Calculated properties

Crystal  Symmetry  Case  Method  Volume [Å³/atom]  expt.
orthorhombic SiSSe  Ima2  -  rev-vdW-DF2  26.3  -
Ca10CuAg  I4/mmm  +2.4% biaxial strain in the (110) plane  SOGGA11  42.9  -
hexagonal CsZnAs  P-6m2  -  HSE06 hybrid DFT  31.0  -
tetragonal BaSr2SnC  P4/mmm  -  r2SCAN meta-GGA  31.8  -
cubic ZnO2  -  -  DFT (PBEsol)  9.7  -
rhombohedral Mg4Hg3S6Se  R3m  P = 1 GPa  PET-OMat-S (machine-learned potential)  24.7  -
TaWRu4Pt2  C2/m  -  PET-MAD-S 1.6 (machine-learned potential)  14.6  -
tetragonal ScTa2Ru3  P4/mmm  -  PET-OMAD-S (machine-learned potential)  15.6  -
Ti4HfC4  I4/m  -  GFN1-xTB (tight binding)  11.4  -
RbBrF6  R-3m  -1.5% biaxial strain in the (10-10) plane  r2SCAN+D3(BJ)-ATM  15.8  -
orthorhombic CsBi2F7  Cmmm  -0.75% uniaxial strain parallel to [001]  HSE06 hybrid DFT  19.8  -
monoclinic MgPbSn2Te4  P2/m  -  DFT (PBEsol)  30.5  -
MoVTe4  P-6m2  -  rVV10  26.6  -
orthorhombic Eu2Pd3  Immm  -  DFT (PBEsol)  21.2  -
rhombohedral NaNO3  R32  -  r2SCAN0  12.4  NaNO3 (R-3c): volume 12.50 Å³/atom (diffraction)
MgYAuGa  F-43m  -1% uniaxial strain along [110]  TM  19.9  -
Cu2HgCl2Br2  C2  -  HSE06 hybrid DFT  27.1  -
monoclinic VMoSi4  C2/m  -  r2SCAN+D3(BJ)-ATM  12.8  -
W5Ag  Cmmm  -  BEEF-vdW  16.5  -
TaAuCo  P63/mmc  -  MACE-MPA-0 (machine-learned potential)  15.1  -
MgSe  R3m  -  DFT (PBEsol)  26.2  -
orthorhombic SiSn  Iba2  -  r2SCAN meta-GGA  24.7  -
cubic double perovskite Sr2AlNbO6  -  -  TM  11.8  -
cubic PdCuSc2  Fm-3m  -  PET-OMAD-S (machine-learned potential)  17.0  -